Calculated properties

V₄GaC₂ (Cmcm) | r²SCAN (remark: the magnetic order is undecided) | largest atomic moment 0.28 μB | magnetisation 0.00 T | size of the spin polarisation at Fermi level 0.00 % | lead of parallel spins over the best other order -2 meV per magnetic atom
LiCaAlN₂ (P2₁/c) | r²SCAN | net magnetic moment 0.0 μB per atom
Bi₃AsTe₆ (0001) (R3m) | band alignment in G0W0 (on r²SCAN's bands) (remark: from the mean of two unlike faces) | ionisation energy by G0W0 5.34 eV | electron affinity by G0W0 4.83 eV | barrier for holes from silicon by G0W0 at the most stable face -0.60 eV | limiting barrier from silicon by G0W0 -0.60 eV | barrier for electrons from silicon by G0W0 at the most stable face -0.21 eV
MnCo₁₀B₃ (Fm3̄m), N interstitial | r²SCAN | binding energy of one added N atom -0.91 eV | volume that one added N atom takes up 4.7 Å³ | change of the cell's net moment with one N atom added -1.91 μB
Ga2TeS2 (Cc), (100) surface | r²SCAN+rVV10 (remark: may be polar) | surface energy 0.5 J/m²
Pd₆AuZn (C2/m) | r²SCAN | net magnetic moment 0.0 μB per atom
Bi2HgSe4 (C2/m) | r²SCAN+rVV10 | shear modulus 13 GPa | Young's modulus 34 GPa
MgCoNi (Cmcm), elements: metals | r²SCAN | energy of the cheapest swap of two unlike atoms -0.02 eV
HoTiO₃Cl (C2/m) | HSE06 (remark: 4f levels left out) | calculated band gap 4.9 eV
Cd₂₄Be₇SnSe₃₂ (P4̄3m) | r²SCAN+rVV10 | density 5.46 g/cm³ | energy above competing phases 50 meV/atom | cohesive energy 3.04 eV/atom
perovskite CaRhO₃ | r²SCAN | net magnetic moment 0.2 μB per atom
BaCuScS3 (Cmcm) | DD-r²SCANH with spin-orbit coupling | calculated band gap 2.0 eV [experiment: band gap 2.06 eV (powder, diffuse reflection spectroscopy)]
Sb₄Te₃Se₃ (R3m) | rev-vdW-DF2 | volume 30 Å³ per atom
Li₁₂Pa₃IrSe₁₆ (P1) | r²SCAN | volume 21 Å³ per atom
La15Ni8O32 (Cm) | a learned potential, on slabs that it relaxed and DFT didn't | mean surface energy of the equilibrium shape, from slabs that a learned potential relaxed and DFT didn't 1.346 J/m² | share of the equilibrium shape on its main form of face, from slabs that a learned potential relaxed and DFT didn't 17 % | flatness of the equilibrium shape, from slabs that a learned potential relaxed and DFT didn't 1.03 | elongation of the equilibrium shape, from slabs that a learned potential relaxed and DFT didn't 1.04 | sphericity of the equilibrium shape, from slabs that a learned potential relaxed and DFT didn't 0.95
Cs₂Cd₂S₃ (010) (C2/m), atoms: as cut | HSE06, as a correction to r²SCAN+rVV10 | ionisation energy by HSE06 4.85 eV | electron affinity by HSE06 2.30 eV
Ba2ZnGe2OS6 (P-421m) | r²SCAN+rVV10 | formation energy -1.5 eV per atom
HfN (P63/mmc), no spin | r²SCAN | formation energy -2.0 eV per atom [experiment: HfN (cubic, Fm-3m): formation enthalpy -373.6 kJ/mol (298 K)]
YInSe₃ (R3m) | HSE06+D3 | bulk modulus in HSE06 42 GPa | shear modulus in HSE06 21 GPa | Young's modulus in HSE06 53 GPa
rock-salt TaC (Fm-3m) | GGA-PBEsol | net magnetic moment 0.0 μB per atom
Pb₇Sn₈NbTe₁₆ (011) (Cm) | r²SCAN+rVV10 | surface energy 0.4 J/m²
SrAlSiH (P3m1) | r²SCAN | density 3.12 g/cm³ | energy above competing phases -54 meV/atom | cohesive energy 3.62 eV/atom
RuNbO₄ (I4₁md) | a learned potential, on slabs that it relaxed and DFT didn't | mean surface energy of the equilibrium shape, from slabs that a learned potential relaxed and DFT didn't 1.506 J/m² | share of the equilibrium shape on its main form of face, from slabs that a learned potential relaxed and DFT didn't 52 % | flatness of the equilibrium shape, from slabs that a learned potential relaxed and DFT didn't 1 | elongation of the equilibrium shape, from slabs that a learned potential relaxed and DFT didn't 1.28 | sphericity of the equilibrium shape, from slabs that a learned potential relaxed and DFT didn't 0.90
Ca₂GeN₂ (001) (P4₂/mbc) | r²SCAN | ionization potential 3.3 eV
CaTm2Te4 (P2/m), (110) surface | r²SCAN | surface energy 0.5 J/m²
ScAl(BO3)2 (R-3) | r²SCAN | net magnetic moment 0.0 μB per atom
Sn2As2Te5 (P-3m1) | r²SCAN+rVV10 | density 6.42 g/cm³ | energy above competing phases 34 meV/atom | cohesive energy 2.94 eV/atom
MgBeTe₂ (103) (I4̄2d) | r²SCAN | surface energy 0.5 J/m²
AgBiO₂ (P2₁/m) | r²SCAN, of the electrons alone, at long wavelengths | birefringence 0.236 | refractive index 2.419
Ti3SiN (Cmcm), species: O2 | r²SCAN | energy given off on taking up O2 9.88 eV per molecule | mass that the first step takes up as O2 4.0 %
Ag4Cu8PtP3S16 (P1) | r²SCAN | formation energy -0.3 eV per atom
Sr₂FeO₄ (I4/mmm) | r²SCAN+U (remark: the magnetic order is undecided) | net magnetic moment 0.6 μB per atom